At the rSCAN level, rhombohedral CaSnO$_3$ (space group R-3) shows a volume of 13.4 Å³ per atom. In the lab, it shows a volume of 13.29 Å³/atom (diffraction).
At the r2SCAN level, triclinic Li$_2$BiAsF$_{12}$ (space group P-1) ((001) plane strained biaxially by +1.6%) shows a volume of 12.7 Å³ per atom.
At the r2SCAN level, rhombohedral Ru$_2$PtNiSi$_8$ (space group R3m) shows a volume of 14.7 Å³ per atom.
At the PBEsol level, trigonal Pt$_2$HgTe$_3$ (space group P-3m1) shows a volume of 24.2 Å³ per atom.
At the PBEsol level, eta2-AlCu ((001) plane strained biaxially by +3%) shows a volume of 14.2 Å³ per atom. Experiment gives unstrained AlCu (C2/m) a volume of 14.03 Å³/atom (diffraction).
At the PET-OMat-S (machine-learned potential) level, hexagonal TaAs (space group P6$_3$/mmc) shows a volume of 17.5 Å³ per atom.
At the PBE+D3(BJ) level, monoclinic Pt$_2$SSe$_3$ (space group P2/m) shows a volume of 19.2 Å³ per atom.
According to r2SCAN, Mg2ScTaO6 (space group P4/mmm) has a volume of 12.5 Å³ per atom.
At the PBE level, orthorhombic ZrTi$_2$TaVN$_5$ (space group Imm2) (uniaxially strained by -3% along [001]) shows a volume of 10.1 Å³ per atom.
According to r²SCAN+rVV10, bct Sn (space group I4/mmm) has a volume of 26.4 Å³ per atom. Experiment gives it a volume of 29.51 Å³/atom (diffraction).
According to PBE, tetragonal Tb$_2$Ni$_6$Ge$_5$ (space group I4/mmm) has a volume of 15.6 Å³ per atom.
At the RPBE level, ST12 C shows a volume of 5.7 Å³ per atom. Measurements on C (Fd-3m) find a volume of 5.67 Å³/atom (diffraction).